Crystal; Space group; Case; Method; Remark; Result; experimental value
Ga2LiGe; Fm-3m; -; DFT-PBEsol; -; density of states within about 0.2 eV of the Fermi energy 0.589 states/eV per atom; -
ScLiS2; R-3m; -; optB88-vdW; -; hole conductivity effective mass (directional harmonic mean) 0.517 m₀; -
Sn2NiPd; P-3m1; -; DFT-PBEsol; without LO-TO splitting; highest phonon wavenumber at q = 0 (without LO–TO splitting) 245 1/cm; -
AlWTiC; P-6m2; -; DFT-r2SCAN; -; atomic volume 13 Å^3/atom; -
TiZrC2; P4/mmm; -; PET-OMAD-S (machine-learned potential); -; "polycrystalline transverse sound velocity 4.944 km s⁻¹; Debye temperature (elastic) 724.5 K"; -
ZrHfBSi; P4/mmm; -; DFT (LDA); -; ΔH_f -0.4 eV atom⁻¹; -
NiZr2; I4/mcm; at 3 GPa; DFT-PBEsol; -; atomic volume 17 Å^3/atom; NiZr2 (I4/mcm) at ambient pressure: volume 18.47 Å³/atom (diffraction)
cubic CdSe; F-43m; -; DFT-PBE; -; calculated electronic band gap 0.6 eV; band gap 1.7 eV (sphalerite, 300 K, direct)
AlB2N2P; I-4m2; -; DFT-r2SCAN; -; ΔH_f -0.7 eV atom⁻¹; -
NaCl-type SrO; -; +0.5% biaxial strain in the (111) plane; PBEsol+D3(BJ); -; atomic volume 16 Å^3/atom; unstrained SrO (Fm-3m): volume 17.18 Å³/atom (diffraction)
rutile-type RuO2; -; +0.5% uniaxial strain along [001]; DFT-PBEsol; -; "unit-cell edge length a 4.458 angstrom; lattice parameter c 3.107 angstrom; crystal density 7.157 g/cm3; average distance from each atom to its closest neighbor 1.933 angstrom; shortest center-to-vertex distance in the O coordination polyhedron 1.933 angstrom; d_max from O to its first coordination shell 1.975 angstrom"; unstrained RuO2 (tetragonal, P42/mnm): a = 4.51, c = 3.11 Å, density 6970 kg/m³ (298 K)
InTe; Fm-3m; -3% biaxial strain in the (111) plane, other dimensions held; DFT-PBEsol; doubtful; elastic strain energy 18.59 meV atom⁻¹; -
Ta2MoC3; P-3m1; -; PET-OMat-S (machine-learned potential); -; "G_VRH 169.2 GPa; E_VRH 430.4 GPa; elastic modulus C11 524.3 GPa; elastic modulus C12 186.3 GPa; elastic modulus C13 232.5 GPa; elastic modulus C33 480.9 GPa"; -
NbN; P63mc; -; DFT-r2SCAN; -; atomic volume 13 Å^3/atom; NbN (Fm-3m): volume 10.57 Å³/atom (diffraction)
MgCaO2; P4/mmm; -; DFT (LDA); doubtful: it includes the strain energy of another functional's geometry; formation energy referenced to the Fm-3m phases of CaO and MgO 147.6 meV atom⁻¹; -
B3 BeSe; -; -; HSE06@PBE; -; calculated electronic band gap 3.4 eV; band gap 4.2 eV